{"compound": "YCu2", "space_group": "Imma", "method": "vdW-DF2", "unit-cell parameter a [Å]": 4.350, "b-axis length [Å]": 7.266, "cell parameter along the c axis [Å]": 7.531, "experiment": "a = 4.308, b = 6.891, c = 7.303 Å (diffraction, on the paper's own axes)"}
{"compound": "KCN", "space_group": "Pmmn", "method": "r2SCAN+rVV10", "unit-cell parameter a [Å]": 4.141, "b-axis length [Å]": 6.009, "cell parameter along the c axis [Å]": 5.285, "experiment": "a = 4.2 Å (neutron diffraction, on the paper's own axes)"}
{"compound": "dolomite CaMgC2O6", "space_group": "R-3, rhombohedral", "method": "r2SCAN", "unit-cell parameter a [Å]": 4.803, "cell parameter along the c axis [Å]": 15.915, "experiment": "a = 4.809, c = 16.02 Å (dolomite, powder XRD)"}
{"compound": "monoclinic Bi2O3", "method": "optB88-vdW", "unit-cell parameter a [Å]": 5.928, "b-axis length [Å]": 8.158, "cell parameter along the c axis [Å]": 7.497, "unit cell parameter beta [degrees]": 112.41, "experiment": "a = 5.849, b = 8.166, c = 7.51 Å (monoclinic alpha, P21/c setting, on the paper's own axes)"}
{"compound": "spinel CdTm2S4", "method": "PBEsol", "unit-cell parameter a [Å]": 11.017, "experiment": "a = 11.1 Å (spinel)"}
{"compound": "wakefieldite (VYO4)", "method": "BEEF-vdW", "unit-cell parameter a [Å]": 7.214, "cell parameter along the c axis [Å]": 6.345, "experiment": "a = 7.123, c = 6.292 Å (zircon type)"}
{"compound": "CdI2-type MgI2", "space_group": "P-3m1", "method": "r2SCAN", "unit-cell parameter a [Å]": 4.186, "cell parameter along the c axis [Å]": 7.170, "experiment": "a = 4.14 Å (CdI2 type)"}
{"compound": "L12 Al3Sc", "space_group": "Pm-3m, cubic", "method": "r2SCAN", "unit-cell parameter a [Å]": 4.084, "experiment": "a = 4.103 Å (L12 ordered cubic, 300 K)"}